First-principles data

LiSr2InGe2 [Pnma, #62] by r2SCAN -> bulk modulus 42 GPa
MoP [Pnma] by r2SCAN -> bulk modulus 202 GPa; vs experiment: MoP (WC-type hexagonal, P-6m2): bulk modulus = 213 GPa (powder, 300 K, high-pressure synchrotron XRD)
ScCoRhSn [F-43m] by r2SCAN -> bulk modulus 148 GPa
Pt5Ga3 [Cmmm, #65] by r2SCAN -> bulk modulus 212 GPa